Simulation summary

CuCd2GaSe4 in I-42m by HISS+SOC => V/N 25.1 A^3/atom
rhombohedral Ba2ScBiO6 in R-3, -1% biaxial strain in the (0001) plane by PBEsol => minimum optical phonon frequency ω_min at the Γ point (imaginary modes negative) -41.92 cm^-1
trigonal barium disilicide by PBEsol => density of states within about 0.2 eV of the Fermi energy 0.366 states/eV per atom, mean magnitude of the group velocity on the Fermi surface 5.919 10⁵ m/s, unscreened plasma energy averaged over polarisation directions 4.056 eV, intraband plasma frequency ω_p (E ∥ ab) 4.359 eV, c-axis Drude plasma frequency 3.370 eV, direction-averaged resistivity scaling figure of merit (ρ_0λ) 20.67 10⁻¹⁶ Ω m²
orthorhombic ScGaAlN3 in Imm2, +0.75% uniaxial strain along [010] by PBEsol => V/N 9.8 A^3/atom
monoclinic BaSr5SSe3Te2 in Cm by PBEsol => formation energy from the elements -1.96 eV atom⁻¹
tetragonal La2FeAlO6 in I4/m, +1.5% biaxial strain in the (001) plane by optB86b-vdW+SOC (remark: not the ground state) => net magnetic moment μ 0.50 μ_B/atom
MgHg2SSe2 in P3m1 by PET-OMat-S (machine-learned potential) => V/N 22.5 A^3/atom
orthorhombic In2Al2NP3 in Amm2, -3% biaxial strain in the (001) plane by PBEsol => minimum optical phonon frequency ω_min at the Γ point (imaginary modes negative) 42.18 cm^-1
tetragonal AlBN2 in P-4m2, -0.75% biaxial strain in the (110) plane by DD-r²SCANH => theoretical band gap 5.12 eV
tetragonal NaCuC2 in P4/mmm by DD-r²SCANH => theoretical band gap 2.57 eV
orthorhombic ordered Sr0.5Ca0.5Co2Ge2 in Cmmm by PBEsol (remark: without LO-TO splitting) => ω_max(Γ) 302 cm^-1
orthorhombic Na3Ba2CaP2Sb in Amm2 by PBEsol => minimum optical phonon frequency ω_min at the Γ point (imaginary modes negative) 61.47 cm^-1
monoclinic ordered Sr0.75Ca0.25Ag2 in Cm by SevenNet-l3i5 (machine-learned potential) => B_0 44 GPa
trigonal lithium hafnium chloride (Li2HfCl6) in P-31m, on the lattice of Li2HfBr6 by LDA => minimum optical phonon frequency ω_min at the Γ point (imaginary modes negative) 69.61 cm^-1
LaNi4Zn in Cmmm, on the lattice of LaPd4Zn by HSE06 (remark: without LO-TO splitting) => ω_max(Γ) 177 cm^-1
tetragonal LaCoGa5 in P4/mmm by GAM => theoretical band gap 0.00 eV
tetragonal CaYPt2 in P4/mmm, -0.75% uniaxial strain along [001] by PET-OMat-S (machine-learned potential) => minimum optical phonon frequency ω_min at the Γ point (imaginary modes negative) 68.18 cm^-1
tetragonal BeCd3O4 in I-42m by r2SCAN => directionally averaged hole effective mass (harmonic mean) 1.533 m_0
tetragonal ordered Cd0.75Zn0.25Se in I-42m by LDA (remark: without LO-TO splitting) => ω_max(Γ) 219 cm^-1
tetragonal Ta3Pt4 in I4/mmm by r²SCAN-L => density of states within about 0.2 eV of the Fermi energy 0.471 states/eV per atom
monoclinic Mg6SSe2Te3 in Pm, +2.4% biaxial strain in the (100) plane, other dimensions held by PBE0 => theoretical band gap 3.37 eV
cubic NaLaAuP in F-43m by PBEsol => B_0 65 GPa
orthorhombic ordered Na2AgBr0.5Cl2.5 in Cmmm by PET-OMat-S+D3(BJ) (machine-learned potential) => Hill shear modulus 14.07 GPa, Young's modulus (Voigt–Reuss–Hill average) 36.93 GPa, largest normal-mode wavenumber at the simulation cell's Brillouin-zone center 197.4 cm^-1, mixing energy relative to Na2AgCl3 and Na2AgBr3 in the I4/mmm structure -5.464 meV/atom, VRH Poisson's ratio 0.313, polycrystalline longitudinal sound velocity 3.807 km s⁻¹
monoclinic ordered Ga0.5Al0.5As0.75Sb0.25 in C2 by HISS => theoretical smallest direct gap 1.875 eV, directionally averaged hole effective mass (harmonic mean) 0.201 m_0, Hill shear modulus 46.30 GPa, Young's modulus (Voigt–Reuss–Hill average) 115.0 GPa, VRH Poisson's ratio 0.241, Vickers hardness predicted by an empirical model 6.991 GPa
cubic Ag3AsSe4 in P-43m, -0.8% biaxial strain in the (111) plane by r2SCAN (remark: doubtful) => density of states within about 0.2 eV of the Fermi energy 0.354 states/eV per atom
rhombohedral ordered Cd0.8Hg0.2S0.8Se0.2 in R3m by HSE06 => theoretical band gap 1.06 eV
tetragonal Ti2CuGe in P4/mmm by HSE12s => theoretical band gap 0.00 eV
orthorhombic ScAu4In in Cmmm by HSE03 => V/N 18.5 A^3/atom
Cu2STe in R3m by PET-MAD-S 1.6 (machine-learned potential) => minimum optical phonon frequency ω_min at the Γ point (imaginary modes negative) 38.18 cm^-1
tetragonal Ba4MgTe5 in I4/mmm by PBEsol => theoretical smallest direct gap 1.183 eV
trigonal CaZn2As2 in P-3m1 by HSE06 => V/N 21.2 A^3/atom; vs experimental value: volume 21.03 Å³/atom (diffraction)
K2NaCaF6 in Fm-3m, at 6 GPa by PET-MAD-S 1.6 (machine-learned potential) => minimum optical phonon frequency ω_min at the Γ point (imaginary modes negative) -95.31 cm^-1